beta-quartz GeO₂
functional: vdW-DF-cx
energy of formation: -1.6 eV per atom
experiment: GeO2 (P3121): formation enthalpy -550 kJ/mol, or -1.9 eV/atom (298 K, thermochemical tables)

CuAl2-type CrSb₂
functional: DFT-r2SCAN
density of states within about 0.2 eV of the Fermi level: 0.620 states/eV per atom
spin polarisation near the Fermi level: 19.28 %
largest spin moment on one atom: 3.252 μB
experiment: CrSb2 (phase not stated): ordered moment 1.94 μB (for Cr, 4 K, neutron diffraction)